HSE06 gives ditantalum pentoxide (C2/m, no. 12) a theoretical least direct gap of 4.63 eV. When Ta2O5 (Amm2) is measured, the band gap is 4.0 eV (powder, diffuse reflectance). HSE06 gives ScRbF4 (Ima2, no. 46) a theoretical least direct gap of 8.88 eV. HSEsol predicts that TaRhO4 (P2/c, no. 13) has a theoretical least direct gap of 2.94 eV, a theoretical band gap with spin-orbit coupling of 2.92 eV, a density of 8.94 g/cm³ and an energy above competing phases of 29 meV/atom. HSEsol gives ZnCdMgF6 (P42nm, no. 102) a theoretical least direct gap of 6.61 eV, a theoretical band gap with spin-orbit coupling of 6.22 eV, a density of 4.76 g/cm³ and an energy above competing phases of 23 meV/atom.